{"compound": "InS", "space_group": "P-6m2", "method": "rVV10", "formation energy from the elements [eV/atom]": -0.62, "lab value": "InS (Pnnm): formation enthalpy = -138.1 kJ/mol (298.15 K)"}
{"compound": "PbRuTeO6", "space_group": "P312", "system": "-1% biaxial strain parallel to (0001)", "method": "HISS", "largest local magnetic moment (spin contribution) [μB]": 1.367, "strain energy per atom [meV per atom]": 2.821, "mean in-plane normal stress in the tension-positive convention [GPa]": -3.221}
{"compound": "Rb4SSe", "space_group": "R-3m", "method": "r²SCAN", "electron effective mass [m₀]": 0.34}
{"compound": "NaGeSb", "space_group": "R3m", "method": "MS1", "mean atomic volume [Å³/atom]": 27.9}
{"compound": "MgTaRh2", "space_group": "P4/mmm", "method": "GGA-PBEsol", "theoretical density [g/cm³]": 11.12, "average distance from each atom to its closest neighbor [Å]": 2.701, "a-axis lattice constant [Å]": 3.018, "lattice parameter c [Å]": 6.741, "⟨d_NN⟩ (Ta site, 12-fold coordination) [Å]": 2.795}
{"compound": "MgZnS2", "space_group": "P3m1", "system": "+2.4% biaxial strain parallel to (0001)", "method": "PBEsol+U", "calculated band gap [eV]": 2.35}
{"compound": "A15 Ta3Au", "space_group": "Pm-3n", "system": "+0.5% uniaxial strain along [001]", "method": "HSE", "minimum optical phonon frequency ω_min at the Γ point (imaginary modes negative) [cm^-1]": 77.34}
{"compound": "Ca2PtAuN", "space_group": "P4/mmm", "system": "in the Ca2NiAuN lattice", "method": "r2SCAN+rVV10", "average DOS within approximately ±0.2 eV of the Fermi level [states/eV per atom]": 0.285}
{"compound": "Cd2SeTe", "space_group": "P4/mmm", "method": "LDA", "average DOS within approximately ±0.2 eV of the Fermi level [states/eV per atom]": 0.377, "Fermi velocity averaged over the Fermi surface [10⁵ m/s]": 5.116}
{"compound": "LaAlSeS", "space_group": "Pm", "system": "+1.6% biaxial strain parallel to (001)", "method": "HISS", "calculated direct band gap [eV]": 1.670, "strain energy per atom [meV per atom]": 4.715, "mean in-plane normal stress in the tension-positive convention [GPa]": 1.969}
{"compound": "FeS", "space_group": "P63/mmc", "method": "r²SCAN", "mean atomic volume [Å³/atom]": 12.2, "lab value": "FeS (P-62c): volume = 15.10 Å³/atom (diffraction)"}
{"compound": "Si2GeSn", "space_group": "P-4m2", "method": "GGA-PBEsol", "mean atomic volume [Å³/atom]": 24.0}